Computed values

CaMn2Bi2 in P21/m; r2SCAN+rVV10 (remark: not the ground state; doubtful: it includes the strain energy of another functional's geometry); ΔH_f -0.36 eV atom⁻¹
MgLa2Al7 in P-4m2, Si substituting for Al (site 2 of 5), 1 in 28; WC; density of states N(E) averaged over approximately E_F ± 0.4 eV 0.476 states/eV per atom
TaAl(110) in I41/amd, t_film = 11.1 Å; GGA-PBEsol; E_surf 2.46 J m-2
Mn7Fe in Fm-3m, neutral Fe-on-Mn antisite (next to 12 Mn), 32-atom cell; GGA-PBEsol; density of states N(E) averaged over approximately E_F ± 0.4 eV 1.404 states/eV per atom; spin polarisation in the vicinity of the Fermi level -5.32 %; largest single-site spin moment (m_max) 1.141 μ_B
HfPdTe4 in P-3m1, I substituting for Te (next to 3 Pd), 1 in 16; rVV10; ΔE_sub -0.16 eV
ZrNbNO3(100) in P21, t_film = 10.0 Å; MACE-MPA-0 (machine-learned potential); E_surf 1.19 J m-2
Co5Ga3 in Cmmm, neutral vacant Ga site (14-fold site), cell size N_atoms = 32; r²SCAN; mean outward displacement of first-shell atoms from the defect site -0.035 angstrom; maximum change in position of a host atom 0.096 angstrom
TiW8(110) in I4/mmm, t_film = 20.1 Å; GGA-PBEsol; WF 4.87 eV
BaCaZn in P4/mmm; HSE; C33 26.98 GPa; C44 11.34 GPa; Poisson's ratio (Voigt–Reuss–Hill average) 0.219
Ca4FeMn2C5 in C2/m; HSE (remark: doubtful); ΔH_f 0.06 eV atom⁻¹
K2CuNiF6 in I4/mmm; PBEsol+DMFT; largest screened d-shell local moment in the paramagnetic phase 1.913 μ_B; largest instantaneous d-electron local moment 1.934 μ_B
SrCu2SiS4 in I-42m, (100) surface, 9.2 Å film; HSE03; calculated lowest direct band-gap energy E_dir 2.312 eV; vs expt.: bulk SrCu2SiS4 (P31): smallest direct gap 3.4 eV (powder, diffuse reflectance)
TaNb9 in P4/mmm, (101) surface, 12.8 Å film; rMS-RPBEl; WF 3.43 eV
Pd8AgZn2(010) in Immm, t_film = 10.3 Å; TASK; density of states N(E) averaged over approximately E_F ± 0.2 eV 0.917 states/eV per atom
Sc4SiAsS2 in P2/m, neutral As antisite on the S site (site 2 of 2), 32-atom supercell, elemental reference states; GGA-PBEsol; formation enthalpy 1.30 eV
Ga3BP4 in Amm2; r2SCAN-L; hole eff. mass (directional harmonic avg.) 0.330 m₀; alloy formation enthalpy from the P42/mnm parent compounds GaP and BP 146.7 meV per atom